We ran HSE on a neutral vacancy on the O sublattice (VO) (site 2 of 8) in Mg₇ZnO₈ in Cm (32-atom cell) and found that its calculated widest band gap in the vicinity of the Fermi level is 2.877 eV and its calculated E_gap (HOMO-LUMO) is 2.877 eV.
We ran HSE on PrTlMo2O8 in P4/nnc (remark: doubtful) and found that its calculated widest band gap in the vicinity of the Fermi level is 3.395 eV and its calculated E_gap (HOMO-LUMO) is 3.395 eV.
We ran vdW-DF2 on substitutional Bi on the S site (BiS) in 1T-HfS₂ in P3̄m1 (1 in 18) and found that its calculated widest band gap in the vicinity of the Fermi level is 0.298 eV and its calculated E_gap (HOMO-LUMO) is 0.000 eV. When undoped HfS2 (CdI2-type layered hexagonal, P-3m1) is measured, the band gap is 2.01 eV (single crystal, 300 K, optical absorption).
When As substituting for Sb in Sn2Sb2Se5 in P-3m1 (1 in 8) is calculated with HISS, the calculated widest band gap in the vicinity of the Fermi level is 0.561 eV and the calculated E_gap (HOMO-LUMO) is 0.561 eV.
When substitutional Nb on the Ti site (NbTi) in Ti₂Pd₂GaSb in I4̄2d (25% Nb) is calculated with HSE, the calculated widest band gap in the vicinity of the Fermi level is 0.744 eV and the calculated E_gap (HOMO-LUMO) is 0.000 eV.
When substitutional Sb on the S site (SbS) (site 3 of 3) in HfS₃ in P2₁/m (1 in 24) is calculated with r2SCAN+D3(BJ), the calculated widest band gap in the vicinity of the Fermi level is 0.288 eV and the calculated E_gap (HOMO-LUMO) is 0.288 eV. Measurements on undoped HfS3 (ZrSe3 type, P21/m) find an optical gap of 2.8 eV (optical absorption).
We ran HSE on substitutional Cu on the Au site (CuAu) in Fr₄AuBr₃ in Cmmm (1 in 4) and found that its calculated widest band gap in the vicinity of the Fermi level is 2.671 eV and its calculated E_gap (HOMO-LUMO) is 2.671 eV.
We ran HSE on RbBr₂Cl in P1̄ and found that its calculated widest band gap in the vicinity of the Fermi level is 3.353 eV and its calculated E_gap (HOMO-LUMO) is 3.353 eV.
When S substituting for O (site 3 of 3) in La3BiO3 in C2/m (8.33% S) is calculated with HSE, the calculated widest band gap in the vicinity of the Fermi level is 0.994 eV and the calculated E_gap (HOMO-LUMO) is 0.994 eV.
We ran HSE06+D3(BJ) on a neutral S-on-Pt antisite defect (SPt) (site 2 of 3) in SnPt₃S₄Se₄ in P3m1 (48-atom cell) and found that its calculated widest band gap in the vicinity of the Fermi level is 0.504 eV and its calculated E_gap (HOMO-LUMO) is 0.504 eV.
When a neutral B-on-Al antisite defect (BAl) in GaAlBN₃ in Cc (36-atom cell) is calculated with r2SCAN+rVV10, the calculated widest band gap in the vicinity of the Fermi level is 4.211 eV and the calculated E_gap (HOMO-LUMO) is 4.211 eV.
We ran r²SCAN on S substituting for P in Rb4CdP2 in R-3m (1 in 8) and found that its calculated widest band gap in the vicinity of the Fermi level is 0.731 eV and its calculated E_gap (HOMO-LUMO) is 0.000 eV.
When substitutional Hf on the Lu site (HfLu) in M-type LuTaO₄ (1 in 4) is calculated with DD-RSH-CAM, the calculated widest band gap in the vicinity of the Fermi level is 4.127 eV, the calculated E_gap (HOMO-LUMO) is 2.252 eV, the M_tot per cell is 1 Bohr magnetons and the max. atomic spin moment m_s is 0.724 Bohr magnetons.
We ran GW (G₀W₀@r2SCAN) on a neutral vacancy on the I sublattice (VI) in Li₃ClI₂ in Imm2 (30-atom cell) and found that its calculated widest band gap in the vicinity of the Fermi level is 3.141 eV and its calculated E_gap (HOMO-LUMO) is 2.352 eV.
We ran GGA-PBEsol on Cs₂LiBiCl₆ in Fm3̄m and found that its calculated widest band gap in the vicinity of the Fermi level is 3.494 eV and its calculated E_gap (HOMO-LUMO) is 3.494 eV.
We ran HSE on substitutional Au on the Mg site (AuMg) (site 2 of 3) in Mg₃MoO₆ in R3 (16.7% Au) (remark: doubtful) and found that its calculated widest band gap in the vicinity of the Fermi level is 1.386 eV.
When Nb substituting for V (site 2 of 8) in V2IrCoGe2 in Pm (1 in 16) is calculated with r²SCAN, the calculated widest band gap in the vicinity of the Fermi level is 0.582 eV and the calculated E_gap (HOMO-LUMO) is 0.582 eV.
When a neutral vacancy on the O sublattice (VO) (next to 3 Cd and 1 Sn) in CdSnO₂ in P1 (24-atom cell) is calculated with GAM, the calculated widest band gap in the vicinity of the Fermi level is 0.883 eV and the calculated E_gap (HOMO-LUMO) is 0.883 eV.
When stannite Cu₂HgSiTe₄ in I4̄2m is calculated with GW (G₀W₀@r2SCAN), the calculated widest band gap in the vicinity of the Fermi level is 0.401 eV and the calculated E_gap (HOMO-LUMO) is 0.401 eV.
When a neutral vacancy on the Br sublattice (VBr) (site 2 of 3) in MoBr₄ in C2/m (30-atom cell) is calculated with HISS, the calculated widest band gap in the vicinity of the Fermi level is 0.500 eV, the calculated E_gap (HOMO-LUMO) is 0.500 eV, the M_tot per cell is 7 Bohr magnetons and the max. atomic spin moment m_s is 1.248 Bohr magnetons.
When a neutral vacancy on the O sublattice (VO) (4-fold site) in KTcO₃ in P2₁/m (30-atom cell) is calculated with HSE, the calculated widest band gap in the vicinity of the Fermi level is 2.387 eV and the calculated E_gap (HOMO-LUMO) is 2.387 eV.
When substitutional Pt on the Se site (PtSe) (site 2 of 2) in γ-InSe (1 in 14) is calculated with HSE06+D3(BJ), the calculated widest band gap in the vicinity of the Fermi level is 1.358 eV and the calculated E_gap (HOMO-LUMO) is 1.358 eV. Measurements on undoped InSe (rhombohedral, R3m) find a band gap of 1.32 eV (indirect).
We ran DD-RSH-CAM on substitutional In on the Ga site (InGa) (site 3 of 3) in Ga₃AlNP₃ in Pmm2 (1 in 12) and found that its calculated widest band gap in the vicinity of the Fermi level is 1.569 eV and its calculated E_gap (HOMO-LUMO) is 1.569 eV.
When substitutional Sn on the Ge site (SnGe) (3-fold site) in ZrGe₂N₄ in R3m (1 in 8) is calculated with DD-RSH-CAM, the calculated widest band gap in the vicinity of the Fermi level is 2.041 eV and the calculated E_gap (HOMO-LUMO) is 2.041 eV.